DFT results

hexagonal YMg2 (P6/mmm) by DFT-HSE06 -> formation energy -0.10 eV/atom [experimental value: YMg2 (P63/mmc): formation enthalpy = -36.01 kJ/mol, or -0.1244 eV/atom (calorimetry)]
In4GaP2Sb3 (R3m), -1% biaxial strain in the (0001) plane by DFT-PBEsol -> volume 29.1 Å³/atom
rhombohedral TaHf2CN (R3m) by PET-MAD-S 1.6 (machine-learned potential) -> bulk modulus 197 GPa
tetragonal In6AgBa (P4/mmm) by DFT-HSE06 (remark: without LO-TO splitting) -> highest zone-center phonon 172 cm-1
M'-gadolinium tantalate, +3% [010]/[100] shear strain by PBEsol+U -> largest spin moment on one atom 6.847 μB
orthorhombic Al4InN5 (Imm2) by DFT-PBEsol -> electron effective mass 0.28 m_e
hexagonal Be3MgO4 (P63mc) by HSE06+BSE -> refractive index at 589 nm with excitons 1.772
trigonal WTa4C2N3 (P3m1) by SevenNet-0 (machine-learned potential) -> elastic constant C44 77.95 GPa, Poisson's ratio (Hill average) 0.321, longitudinal speed of sound in a polycrystal 5.381 km/s, transverse speed of sound in a polycrystal 2.763 km/s, elastic Debye temperature 413.1 K